First-principles data

triclinic C4N5S3 (space group P-1) (pressurized to 1.5 GPa) was studied in HSE06+D3(BJ), where its volume equals 12.5 Å³/atom. Experiment gives C4N5S3 (P-1) at ambient pressure a volume of 13.91 Å³/atom (293 K, diffraction).

monoclinic AlGa2P3 (space group Cm) (Cm-type order, 44% pairs of dissimilar atoms) was studied in DFT-r2SCAN, where its volume equals 20.3 Å³/atom.

Within DFT (LDA), In2SnF4 (space group I4/mmm) is found to have a lowest optical phonon at the zone centre (negative if imaginary) of 59.71 cm⁻¹.

Within DFT-PBEsol, orthorhombic V2TiHfN4 (space group Pmm2) (uniaxial strain ε = -1.6% along [001]) is found to have a volume of 9.4 Å³/atom.